First-principles data

1. SrPdSb (space group P-6m2, No. 187): PET-OMAD-S (machine-learned potential) Voigt–Reuss–Hill shear modulus 20.46 GPa, VRH Young's modulus 54.53 GPa, C11 113.3 GPa, C12 78.68 GPa, C13 36.93 GPa, C33 45.46 GPa
2. Al2TeSe4 (space group I4/m, No. 87), (001) plane strained biaxially by +2%: r2SCAN lattice constant a 7.842 angstrom, c-axis lattice parameter 6.329 angstrom, mass density 4.245 g/cm^3, average nearest-neighbor distance 2.474 angstrom, shortest Te nearest-neighbour distance 2.847 angstrom, d_max from Te to its first coordination shell 2.847 angstrom
3. SnGe2SiTe8 (space group P-4, No. 81): r2SCAN mass density 4.921 g/cm^3, average nearest-neighbor distance 2.577 angstrom, lattice constant a 6.490 angstrom, c-axis lattice parameter 10.52 angstrom, mean bond length between the Te site and its 2 nearest neighbours 2.625 angstrom
4. TiCuAl2 (space group P4/mmm, No. 123): mBEEF ΔHf -0.43 eV atom⁻¹
5. α-mercury sulfide: rev-vdW-DF2 (remark: without LO-TO splitting) ω_max(Γ) 322 cm^-1 [experimental value: highest zone-centre phonon = 347.6 cm⁻¹ (cinnabar, powder, Raman spectroscopy)]
6. SrAuIn (space group P-1, No. 2): PET-OMAD-S (machine-learned potential) maximum phonon frequency at Γ (simulation cell) 143.9 cm^-1
7. SrAu2AgAl2 (space group P-3m1, No. 164): PBEsol resistivity ρ at 300 K 12.2 uOhm cm
8. TaWS2Te2 (space group P3m1, No. 156): rev-vdW-DF2 ΔHf -0.59 eV atom⁻¹
9. W2AlC (space group P6_3/mmc, No. 194): LDA cell volume per atom 12.8 Å^3/atom
10. MgHf2Ti (space group P4/mmm, No. 123): r2SCAN lowest zone-center optical phonon frequency (negative if imaginary) 80.51 cm^-1
11. MgZr3 (space group I4/mmm, No. 139): BEEF-vdW (remark: doubtful) mean Fermi velocity ⟨vF⟩ 2.430 10⁵ m/s
12. CaIn2SnO6 (space group R3, No. 146), at 9 gigapascals: r2SCAN (remark: without LO-TO splitting) ω_max(Γ) 663 cm^-1
13. L12-ordered Ni3Co: r²SCAN+SOC magnetic moment 1.03 μB/atom [experimental value: Ni3Co (alloy, Fm-3m): saturation moment per atom = 0.9625 μB (magnetic induction)]
14. AgPbBrCl2 (space group Pm, No. 6): HSEsol maximum phonon frequency at Γ (simulation cell) 213.8 cm^-1, enthalpy of mixing ΔH_mix from the Pm end members AgPbBr3 and AgPbCl3 -1.025 meV per atom
15. MgZnSSe (space group P-4m2), +3% biaxial strain in the (001) plane: r2SCAN cell volume per atom 23.2 Å^3/atom
16. Zr2TaSe4Te2 (space group C2/m, No. 12): rVV10 lowest zone-center optical phonon frequency (negative if imaginary) 54.68 cm^-1